Simulation summary

crystal	space group	case	theory	remark	result	expt.
orthorhombic CoNiF₄	Cmmm	-	PBEsol+U	-	highest spin moment of any atom 2.741 μB	-
YAgOSe	R3m	at 4 GPa	DFT-PBE	-	average volume per atom 18.2 A^3/atom	-
MnWO4	P2/c	+3% biaxial strain in the (100) plane	SevenNet-0 (machine-learned potential)	-	average volume per atom 12.5 A^3/atom	unstrained MnWO4 (P2/c): volume 11.53 Å³/atom (diffraction)
Sn2GeSi	Pmm2	-	DFT-PBE	doubtful	DOS within ~0.2 eV of EF 0.072 states/eV per atom	-
orthorhombic FeMnPtNi	Pmmm	(001)-plane biaxial strain: +1%	MACE-MPA-0 (machine-learned potential)	-	average volume per atom 13.2 A^3/atom	-
rhombohedral CdTiO₃	R3c	using the ZnTiO₃ cell parameters	DFT-PBE	-	theoretical Eg^dir 2.486 eV	unstrained CdTiO3 (Pnma): band gap 2.8 eV (powder, diffuse reflectance)
AgCuAl2	R3m	+1% biaxial strain in the (11-20) plane	DFT-PBE	-	DOS within ~0.2 eV of EF 0.298 states/eV per atom; E(ε) − E(0) 1.652 meV atom⁻¹; mean in-plane normal stress in the tension-positive convention 1.671 GPa	-
hcp Ti	-	[0001] axis strained uniaxially by +2.25%	DFT-r2SCAN	-	DOS within ~0.2 eV of EF 0.915 states/eV per atom; Fermi-surface average of vF 3.058 10⁵ m/s; E(ε) − E(0) 3.858 meV atom⁻¹; tension-positive uniaxial stress 3.432 GPa	-
zircon-type ZrSiO₄	-	-	DFT-PBE	-	harmonic mean of the directional hole effective masses 2.307 m_0	-
tetragonal CoAgAl	I4mm	-	DFT-PBE	doubtful	DOS within ~0.2 eV of EF 0.490 states/eV per atom	-
rhombohedral LiLaBr₄	R3̄m	-	vdW-DF-C09	-	theoretical VBM–CBM gap 1.94 eV	-
trigonal ordered WSe₀.₅Te₁.₅	P3̄m1	pressure: 4 GPa	HSE06@PBE	doubtful: the step to a band edge, which was taken from another method's bands, may not hold here	theoretical Eg^dir 1.232 eV	-